DFT results

When CrNi2In [Pm-3m] is calculated with DFT (PBEsol), the energy of formation is 0.04 eV/atom.

When Sc2Hf2Pd9Pt3 [C2/m] is calculated with r2SCAN-L (remark: doubtful: it includes the strain energy of another functional's geometry), the energy of formation is -0.91 eV/atom.

When monoclinic ScY₆BN₈ [P2/m, no. 10] is calculated with MACE-MPA-0 (machine-learned potential), the energy of formation is -1.21 eV/atom.

When tetragonal Ca₅Ga₄Ge (calcium gallium germanide) [P4/mmm, no. 123] is calculated with DFT-LDA, the energy of formation is -0.51 eV/atom.

We ran r2SCAN meta-GGA on rhombohedral Y₄Ru₂NiGa intermetallic [R3̄m, no. 166] and found that its energy of formation is -0.43 eV/atom.

We ran DFT (PBEsol) on tetragonal TaMoCo₅Rh intermetallic [P4/mmm, no. 123] and found that its energy of formation is -0.21 eV/atom.

We ran r2SCAN meta-GGA on orthorhombic TaCoNi₂Si₅ (tantalum cobalt nickel silicide) [Imm2, no. 44] and found that its energy of formation is -0.38 eV/atom.

When ZnIrCl6 [R-3] is calculated with DFT (PBEsol), the energy of formation is -0.69 eV/atom.

When Cr2N (P-31m) is measured, the formation enthalpy is -30.5 kcal/mol (298 K). When tetragonal Cr₂N (chromium nitride) [P4₂/mnm, no. 136] is calculated with mBEEF, the energy of formation is -0.01 eV/atom.

When tetragonal IrAgNi₂Al₄ intermetallic [I4mm, no. 107] is calculated with DFT (PBEsol), the energy of formation is -0.53 eV/atom.

When tetragonal ordered RhIn₀.₂₅Al₀.₇₅ [P4/mmm, no. 123] is calculated with AM05 (remark: doubtful: it includes the strain energy of another functional's geometry), the energy of formation is -0.86 eV/atom.

When Cs3RbSe2 [Ibam] is calculated with DFT-LDA (remark: doubtful: it includes the strain energy of another functional's geometry), the energy of formation is -1.07 eV/atom.

When monoclinic Pd₂SiS₆ [C2/m, no. 12] is calculated with rev-vdW-DF2, the energy of formation is -0.47 eV/atom.

When Zr8Ir5RhCo2 [Cm] is calculated with HSE06 hybrid DFT (remark: doubtful: it includes the strain energy of another functional's geometry), the energy of formation is -0.78 eV/atom.

When monoclinic Mo₂SnSe₆ (molybdenum tin selenide) [Cm, no. 8] is calculated with r2SCAN+D3(BJ), the energy of formation is -0.44 eV/atom.

When tetragonal La₂Pt₂Pd₂P₃ (lanthanum platinum palladium phosphide) [I4̄m2, no. 119] is calculated with AM05 (remark: doubtful: it includes the strain energy of another functional's geometry), the energy of formation is -1.18 eV/atom.

When tetragonal Co₄RhAl₅ intermetallic [P4/mmm, no. 123] is calculated with MACE-MPA-0 (machine-learned potential), the energy of formation is -0.70 eV/atom.

We ran DFT (PBEsol) on tetragonal Y₂ZnAl intermetallic [P4/mmm, no. 123] and found that its energy of formation is -0.41 eV/atom.

We ran SevenNet-0 (machine-learned potential) on monoclinic ordered ZnS₀.₇₅Te₀.₁₂₅Se₀.₁₂₅ [Pm, no. 6] and found that its energy of formation is -0.73 eV/atom.

We ran DFT (PBEsol) on orthorhombic Ta₅Bi intermetallic [Cmmm, no. 65] and found that its energy of formation is 0.15 eV/atom.

When USb2 (P4/nmm) is measured, the formation enthalpy is -175.7 kJ/mol (298.15 K, National Bureau of Standards evaluation of thermochemical data). When orthorhombic USb₂ (uranium antimonide) [Pnma, no. 62] is calculated with DFT (PBEsol), the energy of formation is -0.16 eV/atom.

We ran BEEF-vdW on monoclinic Pd₈Zn₂Sb (palladium zinc antimonide) [C2/m, no. 12] (remark: doubtful: it includes the strain energy of another functional's geometry) and found that its energy of formation is -0.37 eV/atom.

We ran PET-OMat-S (machine-learned potential) on MoCr3B4 [Pm] and found that its energy of formation is -0.49 eV/atom.

We ran r2SCAN meta-GGA on rhombohedral ordered Ge₀.₈₁₂₅Si₀.₁₈₇₅ [R3m, no. 160] and found that its energy of formation is 0.01 eV/atom.

We ran SevenNet-0 (machine-learned potential) on orthorhombic FeNi₅Pt intermetallic [Imm2, no. 44] and found that its energy of formation is -0.01 eV/atom.

We ran r2SCAN meta-GGA on cubic Ba₂IrO₆ (barium iridium oxide) [Fm3̄m, no. 225] and found that its energy of formation is -1.74 eV/atom.

We ran MACE-MPA-0 (machine-learned potential) on tetragonal MgVRh₄Ga₂ intermetallic [P4/mmm, no. 123] and found that its energy of formation is -0.64 eV/atom.

We ran PET-MAD-S 1.6 (machine-learned potential) on orthorhombic Cu₂GeSSe₂ [Cmc2₁, no. 36] and found that its energy of formation is -0.32 eV/atom.

We ran DFT (PBEsol) on tetragonal WCr₄ intermetallic [I4/m, no. 87] and found that its energy of formation is 0.06 eV/atom.

We ran DFT-LDA on orthorhombic RhPt₃ intermetallic [Pmmn, no. 59] (remark: doubtful: it includes the strain energy of another functional's geometry) and found that its energy of formation is 0.06 eV/atom.

When tetragonal ordered PbS₀.₂₅Se₀.₅Te₀.₂₅ [P4̄m2, no. 115] is calculated with DFT (PBEsol), the energy of formation is -0.23 eV/atom.

When monoclinic ordered SrMgSn₀.₂₅Ge₀.₇₅ [Pm, no. 6] is calculated with DFT-LDA (remark: doubtful: it includes the strain energy of another functional's geometry), the energy of formation is -0.65 eV/atom.